Simulation summary

GeSi9C4 (space group Cm, no. 8)
functional: optB88-vdW
density of states within about 0.4 eV of the Fermi level: 0.083 states/eV per atom

CuIn2PS2 (space group I-4m2, no. 119), at 4.5 GPa
functional: DFT (PBEsol)
lattice constant a: 3.948 Å
lattice constant c: 16.24 Å
density: 5.094 g/cm³
mean distance to the nearest neighbour: 2.363 Å
shortest distance from In to its first shell of neighbours: 2.463 Å
longest distance from In to its first shell of neighbours: 2.472 Å

PtBrCl (space group Cc, no. 9), +0.5% biaxial strain in the (010) plane
functional: DFT (LDA)
mean electron effective mass: 0.58 electron masses

HfNbC2 (space group P4/mmm, no. 123)
functional: MACE-MPA-0 (machine-learned potential)
energy relative to the R-3m order: 12.37 meV/atom

GeScBiTe4 (space group F222, no. 22)
functional: hybrid DFT (HSE06)
calculated band gap: 0.00 eV

TaNbCSi (space group R3m, no. 160)
functional: DFT (PBE)
volume: 14.2 Å³ per atom

2H-WSe2 (space group P63/mmc), -2.25% biaxial strain in the (0001) plane
functional: GFN1-xTB (tight binding)
remark: without LO-TO splitting
highest zone-center phonon frequency: 318 cm⁻¹
experiment: unstrained WSe2 (P63/mmc): highest zone-centre phonon = 310 cm⁻¹ (resonant Raman scattering)

hcp Tl, +0.5% biaxial strain in the (0001) plane
functional: DFT (PBE)
density of states within about 0.2 eV of the Fermi level: 0.451 states/eV per atom
mean Fermi velocity: 10.41 10⁵ m/s
energy relative to the unstrained cell: 0.127 meV/atom
mean in-plane stress, positive in tension: 0.231 GPa